[r²SCAN+rVV10] FrKS3 [Cmc2_1]: energy of formation = -1.0 eV/atom
[PBEsol+DMFT at 600 K with a fixed double counting, paramagnetic] Fe4NiP [P-3m1], double counting: fixed, kelvin: 600: paramagnet's gap by DMFT = 0.0 eV, paramagnet's largest lasting local moment along one axis by DMFT = 2.4 μB, largest instantaneous local moment along one axis by DMFT = 2.63 μB
[r²SCAN] IrCuAu2Be2 [P4/mmm]: energy of formation = -0.3 eV/atom
[r²SCAN] Mg3(BO3)(OH)3 [P6_3/m]: density = 2.74 g/cm³, energy above competing phases = 11 meV/atom, cohesive energy = 5.01 eV/atom
[r²SCAN] IrO(OH) [Pmn2_1]: energy of formation = -0.8 eV/atom
[r²SCAN] KCo4S4 [Cmmm]: density = 3.60 g/cm³, energy above competing phases = 60 meV/atom, cohesive energy = 4.09 eV/atom, states at Fermi level = 0.19 per eV per atom
[an optimally tuned hybrid with spin-orbit coupling] CdS2O7 [P21]: calculated band gap = 8.7 eV
[PBE] K2NaInP2 [Ibam]: volume = 28 Å³/atom; vs experimental value: volume 27.34 Å³/atom (diffraction)
[r²SCAN] YCoGe [Pnma]: energy of formation = -0.6 eV/atom
[r²SCAN+rVV10] Li3ZnInSi2 [R3m]: density = 3.64 g/cm³, cohesive energy = 2.89 eV/atom
[PBE] ReO3 [Fd-3m]: volume = 17 Å³/atom; vs experimental value: ReO3 (Pm-3m): volume 13.02 Å³/atom (diffraction)
[r²SCAN] LaTeF [Pnma]: density = 6.13 g/cm³, energy above competing phases = 27 meV/atom, cohesive energy = 5.40 eV/atom